Calculated properties

| Compound | Space group | Theory | Calculated energy band gap [eV] | measured |
|---|---|---|---|---|
| Ag2GeS3 | Imm2 | WC | 0.00 | Ag2GeS3 (Cmc21): optical gap = 2.04 eV (extrapolated as for an indirect gap, at an unstated temperature, by diffuse reflectance, on a polycrystalline sample) |